Simulation summary

In2PSb (Cm), (010) surface, 8.8 Å film
functional: PBEsol
ionization potential: 4.88 eV

HgZn₄STe₄(112̄0) surface (R3m), t_film = 8.5 Å
functional: PBEsol
ionization potential: 5.25 eV

barium magnesium sulfide BaMgS₂, thin (001)-oriented layer, thickness: approx. 9 Å, indexing: ordered cell
functional: LDA
ionization potential: 4.65 eV

Ba2AuO2I (R-3m), (11-20) surface, 8.7 Å film
functional: HSE06
ionization potential: 4.60 eV

CdSbO₂Cl(010) surface (P2₁/m), t_film = 12.0 Å
functional: HSE06
ionization potential: 6.49 eV

ε-In₂S₃(112̄0) surface, t_film = 13.1 Å
functional: PBEsol+D3(BJ)
ionization potential: 6.10 eV

magnesium beryllium phosphide MgBe₂P₂ (P3̄m1), (112̄0) face, t_film = 5.4 Å
functional: r2SCAN
ionization potential: 5.18 eV

SrHN (Cmcm), (100) surface, 12.9 Å film
functional: SCAN
ionization potential: 2.31 eV

MgH₂OCl₂(001) surface (Pnma), t_film = 16.9 Å
functional: HSE06
ionization potential: 6.56 eV

IrPS₃Se (C2/m), nanosheet, 2-layer-thick film
functional: rVV10
ionization potential: 5.77 eV

Zr₂N₂O(100) surface (I4/mmm), t_film = 10.0 Å
functional: r2SCAN
ionization potential: 4.80 eV

GeAsSe (C2/m), nanosheet, layer count 1
functional: r²SCAN+D3(BJ)
ionization potential: 4.91 eV

indium telluride In₂Te₃ (R3̄c), (101̄1) face, t_film = 12.2 Å
functional: r2SCAN
ionization potential: 5.30 eV

BaCaGe (Pnma), (100) surface, 17.0 Å film
functional: HSE06
ionization potential: 3.76 eV

thallium cadmium indium bromide TlCdInBr₆ (P312), (112̄0) face, t_film = 7.0 Å
functional: r2SCAN
ionization potential: 7.40 eV

cobalt osmium fluoride CoOsF₆ (R3̄), (112̄0) face, t_film = 5.2 Å
functional: HISS
ionization potential: 9.34 eV

CuAsSe2, (100) film, about 8 Å thick (on the ordered crystal's own axes), with Bi for the outermost As
functional: PBEsol
ionization potential: 4.34 eV

powellite (CaMoO₄), (001) face, t_film = 8.5 Å
functional: r2SCAN
ionization potential: 7.75 eV

In₄PAs₃(100) surface (Pmn2₁), t_film = 10.7 Å
functional: HISS
ionization potential: 5.57 eV

tantalum vanadium oxide Ta₂VO₆ (C2/m), (010) face, t_film = 7.4 Å
functional: PBEsol
ionization potential: 3.02 eV

rutile SnO₂(101) surface, t_film = 5.3 Å
functional: TASK
ionization potential: 7.48 eV
measured: SnO2 (rutile, P42/mnm): ionisation energy 8.5 eV

Ge₂S₃Se, nanosheet
functional: LDA
ionization potential: 6.07 eV

Ag₂ClBr(110) surface (I4̄2d), t_film = 10.6 Å
functional: PBEsol
ionization potential: 6.26 eV

RbHS(112̄0) surface (R3m), t_film = 10.3 Å
functional: optB86b-vdW
ionization potential: 4.77 eV